Calculated properties

crystal  space group  case  functional  remark  computed direct band gap [eV]  measured
PbCd4S3Se2  C2/m  -  GW (G₀W₀@r2SCAN)  -  1.674  -
ordered In0.25Al0.75N  #160  biaxial ε∥ = +3.6%, (0001) plane  AM05  -  1.413  -
ordered Hg0.75Mg0.25Se0.25Te0.75  #25  -  MN15  -  1.443  -
H2HgF4  #12  at 1.5 gigapascals  HSE06+D3  doubtful: two programs disagree under rVV10  4.581  -
Al3P2As  #119  biaxially strained by +1% in the (110) plane, cell otherwise fixed  SCAN  -  2.204  -
Si  #12  -  MGGAC  -  1.165  Si (Fd-3m): smallest direct gap 3.29 eV (single crystal, 300 K, low-field Schottky-barrier electroreflectance)
Sc2AlN3  I4/mmm  +2% biaxial strain in the (001) plane, other dimensions held  PBEsol  -  0.380  -
Cu2TeI6  #148  -  LDA  -  1.038  -